Crystal; Symmetry; System; expt.; Method; Remark; Result
Co3Ag; I4/mmm; spins alternating (100) planes; -; PBE; -; "density of states within about 0.4 eV of the Fermi energy 1.601 states/eV per atom; largest single-site spin moment (m_max) 1.792 μB; relative energy (reference: run with ferromagnetic initial moments) 160.7 meV per Co atom"
InBNSb; R3m; -; -; HSE06; -; calculated bandgap energy 0.00 eV
Al₂Ga₂InN₅; R3m; -0.8% equibiaxial strain in (112̄0); -; PET-OMat-S (machine-learned potential); -; mean atomic volume 12.0 Å³ per atom
Ag3Bi2PSe6; P-3m1; -; -; r2SCAN; -; "crystal density 7.426 g/cm³; average nearest-neighbor distance 2.828 Å; cell length a 4.044 Å; c 19.68 Å; mean distance between the phosphorus site and the 6 closest atoms 2.713 Å"
Zn₂SeTe; P3m1; -; -; PBEsol; without LO-TO splitting; highest-frequency Γ mode without LO–TO splitting 211 1/cm
HfPtSe4; P2/m; -; -; LDA (VWN); doubtful: the gap is so narrow that the bands may be crossed or inverted; calculated lowest direct bandgap 0.498 eV
NbAlTe₄; I222; [010], [001] shear strain component = +6.75%; -; LDA; -; calculated bandgap energy 0.38 eV
δ-MoN; P63mc; +3% uniaxial strain along [0001]; -; PBE; -; density of states within about 0.4 eV of the Fermi energy 0.449 states/eV per atom
Zn₃PtSiS₂; R3̄m; -; -; PBE; -; density of states within about 0.2 eV of the Fermi energy 0.497 states/eV per atom
Ga₂YN₃; P3m1; -; -; HSE06; -; calculated lowest direct bandgap 2.318 eV
pyrochlore Lu2Ge2O7; Fd-3m; -; Lu2Ge2O7 (P41212): volume 12.57 Å³/atom (diffraction); PBEsol; -; mean atomic volume 10.8 Å³ per atom
KRbS₃; Cmc2₁; uniaxial strain ε = -3% along [001]; -; LDA; -; mean atomic volume 25.2 Å³ per atom